With SevenNet-0 (machine-learned potential), we obtain for aluminium niobate (Pbcn) a cell volume per atom of 10.4 Å³/atom.

With optB88-vdW, we obtain for a (110)-oriented hafnium titanate surface (I41md) (thickness t = 9.4 Å) (remark: doubtful: it includes the strain energy of another functional's geometry) a surface energy per unit area of 1.24 J/m2.

Calculations on AuCu2AsS4 (P-42m) with PBE yield a formation energy from the elements of -0.08 eV atom⁻¹.

With PBEsol, we obtain for SnGe5Si10 (P1) an avg. distance from Ge to its 4 NNs of 2.427 Å.

With PBEsol, we obtain for a substitutional O impurity at the C site (O(C)) (next to 4 Ta and 2 V) in VTaC2 (P4/mmm) (substitution level 1/16) (remark: doubtful) a substitution energy E_sub of -2.92 eV.

With PBE0, we obtain for tribarium silicate (I4/mcm) a calculated band gap E_g of 5.70 eV.

Experiment gives SiO2 (P3221) a formation enthalpy of -217.5 kcal/mol, or -3.144 eV/atom (quartz, 298 K). Calculations on α-quartz silicon dioxide with PBEsol yield a formation energy from the elements of -2.77 eV atom⁻¹.

With PBEsol, we obtain for Ta3NbV2AsP5 (Cm) a density of states within about 0.4 eV of the Fermi energy of 0.305 states/eV per atom and an energy of mixing ΔE_mix (reference states: Ta3Nb3AsP5 and Ta3V3AsP5, both in space group Cm) of 11.01 meV per atom.

With WC, we obtain for a substitutional Sb impurity at the Nb site (SbNb) (site 2 of 2) in Nb2FeNiS2 (Pm) (with 12.5% antimony) (remark: doubtful) a density of states within about 0.4 eV of the Fermi energy of 0.520 states/eV per atom.

With PBE, we obtain for a (110)-oriented zinc-blende SiGe surface (F-43m) (15.7 Å slab, dangling bonds saturated with H) an IP of 4.44 eV.

Calculations on a (010)-oriented SnGeN2 surface (Ima2) (thickness t = 7.7 Å) with HSE06+D3(BJ) yield an electron affinity of 2.98 eV.

Calculations on a neutral Ag vacancy in silver subfluoride (Ag2F) (P-3m1) (27-atom cell, F-rich) with SevenNet-l3i5 (machine-learned potential) yield a formation enthalpy of -0.45 eV.

Calculations on a substitutional In impurity at the Ge site (InGe) in GeSiO4 (I41md) (substitution level 1/6) with PBEsol (remark: doubtful) yield a total spin magnetic moment of the cell of 0.276 μB and a maximum local spin moment of 0.024 μB.

Calculations on a (111)-oriented nickel disilicide surface (Fm-3m) (thickness t = 15.6 Å) with PBEsol yield a surface energy per unit area of 1.21 J/m2.

With PBEsol, we obtain for Ti3VO8 (C2/m) a calculated band gap E_g of 0.00 eV.

With PBE, we obtain for a substitutional K impurity at the Na site (KNa) in NaMo3Se3 (P63/m) (substitution level 1/4) a calculated gap between the highest occupied and lowest unoccupied levels of 0.000 eV.

Calculations on a substitutional Sn impurity at the Mo site (SnMo) in TiMoN2 (P-6m2) (with 25% tin) with r2SCAN yield a density of states within about 0.4 eV of the Fermi energy of 0.448 states/eV per atom.

With PBEsol+D3(BJ), we obtain for a (11-20)-oriented MgHg2STe2 surface (P3m1) (thickness t = 6.7 Å) an IP of 5.37 eV.

Experimentally, Ru2FeSn (Fm-3m) has an ordered moment of 3.16 μB (for Fe, at 15 K, by neutron diffraction, on a powder). Calculations on Ru2FeSn (Fm-3m) with PBEsol yield a density of states within about 0.2 eV of the Fermi energy of 0.604 states/eV per atom, a Fermi-surface average of v_F of 3.540 10⁵ m/s, an electron spin polarization in an energy window around E_F of 57.24 % and a maximum local spin moment of 3.032 μB.

With HSE06@PBE, we obtain for Hf2N2O (I4/mmm) a calculated band gap E_g of 3.13 eV.

With optB88-vdW, we obtain for Ge2BiSb3Te2Se6 (Cm) (remark: doubtful: it includes the strain energy of another functional's geometry) a formation energy from the elements of -0.15 eV atom⁻¹.

Calculations on a substitutional Sn impurity at the Ga site (SnGa) in gallium(III) nitride (substitution level 1/18) with PBEsol yield a lattice constant a of 3.207 Å, a unit-cell parameter c of 5.238 Å, an average distance from the dopant site to its 4 nearest neighbors of 2.087 Å and a change in average atomic volume of 2.641 %.

Calculations on a neutral Ge vacancy (VGe) in a sheet of GeBiSbTe4 (vs. pure elements, 28 atoms/cell) with PET-OMat-S (machine-learned potential) yield a formation enthalpy of 1.18 eV.

As measured, CaAgAs (P-62m) has a volume of 21.32 Å³/atom (diffraction). With PBEsol, we obtain for CaAgAs (P-62m) a cell volume per atom of 20.6 Å³/atom.

Calculations on PtSeTe (P3m1) with MACE-MPA-0 (machine-learned potential) yield a formation energy from the elements of -0.40 eV atom⁻¹.

Calculations on WFeCo2P2 (Pmn21) with MACE-MPA-0 (machine-learned potential) yield a cell volume per atom of 11.4 Å³/atom.

Calculations on a neutral Si vacancy (VSi) (4-fold site) in Si4N4SeO (Cm) (vs. pure elements, 30 atoms/cell) with PBEsol yield a formation enthalpy of 12.44 eV.

With LAK, we obtain for a thin (11-20)-oriented layer of sodium bismuth sulfide (roughly 8 Å in thickness, corresponding to a {110} face of the cubic parent) an electron affinity of 2.77 eV.

Calculations on Hf3CN2 (I4/mmm) with PBEsol yield a density of states within about 0.2 eV of the Fermi energy of 0.244 states/eV per atom.

With PBE, we obtain for a (110)-oriented ScInN2 surface (P4/mmm) (thickness t = 9.2 Å) an avg. NN distance r_NN of 2.231 Å, a z_max − z_min of the slab's atomic positions of 7.008 Å and a minimum interatomic distance of 2.152 Å.

Calculations on a substitutional Al impurity at the Ge site (AlGe) (site 2 of 2) in Ge5HfN8 (I-4) (substitution level 1/10) with PBEsol (remark: doubtful) yield a total spin magnetic moment of the cell of 1 μB.

With r2SCAN+D3(BJ)-ATM, we obtain for Sn2GeSiO8 (Imm2) a cell volume per atom of 10.3 Å³/atom.